First-principles data

Calculations on NaAlSbH (P6$_3$mc, #186) with HSE06 yield a volume of 22.4 Å³ per atom.

With r2SCAN+SOC, we obtain for RuGe$_2$ (C2/m, #12) (P = 20 GPa) (remark: doubtful: the average over energy may be far from the value at the Fermi level itself, and can even change the other way) a density of states within about 0.2 eV of the Fermi level of 0.154 states/eV per atom.

With MACE-MPA-0 (machine-learned potential), we obtain for Ti2Pt2Ni2InAl (P-4m2) a volume of 14.9 Å³ per atom.

Calculations on Cs$_2$TlVSe$_4$ (I$\bar{4}$2m, #121) (P = 1 GPa) with r2SCAN yield a change in volume of -5.201 %.

With PBEsol, we obtain for Ca$_4$PCl$_5$ (C2/m, #12) (+1% uniaxial strain parallel to [100]) (remark: without LO-TO splitting) a top optical phonon of 292 cm⁻¹.

With PBEsol, we obtain for In$_2$NAs (P$\bar{4}$m2, #115) ((001)-plane biaxial strain: -2.4%) (remark: doubtful) a resistivity at 300 K of 151.4 μΩ cm.

With r2SCAN, we obtain for Ti$_2$CuGe (P4/mmm, #123) ((001)-plane biaxial strain: -1%) a strain normal to the (001) plane of 1.302 %.

With PBEsol, we obtain for SnSiGe2 (R3m) (+3% biaxial strain in the (0001) plane, other dimensions held) a mean distance to the nearest neighbour of 2.498 Å, a shortest distance from Sn to its first shell of neighbours of 2.625 Å and a longest distance from Sn to its first shell of neighbours of 2.674 Å.

When TiPt3 (Pm-3m) at ambient pressure is measured, the volume is 14.80 Å³/atom (diffraction). With HSE06, we obtain for L12 TiPt3 (Pm-3m) (at 8 GPa) a volume of 14.5 Å³ per atom.

Calculations on Cs$_2$Cu$_2$Cl$_2$IBr (Amm2, #38) with DD-RSH-CAM yield a calculated band gap of 5.25 eV.

With rVV10, we obtain for Ti$_2$Pt$_2$S$_3$Se$_5$ (Pm, #6) (+2.25% axial strain along [001] at fixed cross-section) a mean distance to the nearest neighbour of 2.503 Å, a shortest distance from S to its first shell of neighbours of 2.448 Å and a longest distance from S to its first shell of neighbours of 2.455 Å.

Calculations on CaLaCd$_2$ (Fm$\bar{3}$m, #225) with WC yield a volume of 27.9 Å³ per atom.

Calculations on W$_3$Cu (Pm$\bar{3}$n, #223) with r2SCAN yield a density of 17.12 g/cm³, a mean distance to the nearest neighbour of 2.534 Å, a lattice constant a of 4.923 Å and a mean distance from the Cu site to its 12 nearest neighbours of 2.752 Å.

With HSE12s, we obtain for La$_6$Sn$_2$ON (Fm$\bar{3}$m, #225) a calculated band gap of 0.00 eV.

Calculations on Sn$_2$PtS$_4$Se$_2$ (C2/m, #12) ((100)-plane biaxial strain: +1%) with rVV10 yield an energy relative to the unstrained cell of 0.852 meV/atom and a mean in-plane stress, positive in tension of 0.580 GPa.

As measured, unstrained ZrN (Fm-3m) has a band gap of 0 eV (a metal, no gap). Calculations on rock salt ZrN (Fm$\bar{3}$m, #225) (+1.2% uniaxial strain parallel to [001]) with HSE06 yield a calculated band gap of 0.00 eV.

With r2SCAN, we obtain for CsC2O2 (C2/m) (-1.2% uniaxial strain along [010]) a lowest optical phonon at the zone centre (negative if imaginary) of 56.38 cm⁻¹, a mean electronic relative permittivity of 2.649 and a long-wavelength refractive index (mean over directions) of 1.628.

With PBEsol, we obtain for BaAs2B2O7 (R32) a mean electron mass of 0.88 electron masses.

Calculations on Sc$_2$InAlN$_4$ (P2/m, #10) with N12 yield a lowest optical phonon at the zone centre (negative if imaginary) of 139.7 cm⁻¹, a mean electronic relative permittivity of 8.652 and a long-wavelength refractive index (mean over directions) of 2.941.

Calculations on CaMgW2O8 (I-4) with r2SCAN (remark: doubtful) yield a hole mass (harmonic mean over directions) of 1.998 m_e.

With PET-MAD-S 1.6 (machine-learned potential), we obtain for W$_3$Al$_2$ (P4/mbm, #127) a volume of 15.1 Å³ per atom.

With BEEF-vdW, we obtain for In$_4$AlSb$_5$ (R3m, #160) an energy of formation of -0.10 eV per atom.

Calculations on HgZn$_4$STe$_4$ (R3m, #160) with PBEsol yield a volume of 27.3 Å³ per atom.

Calculations on TlMgAlI$_2$Br$_4$ (C2, #5) with LDA yield a hole mass (harmonic mean over directions) of 0.732 m_e.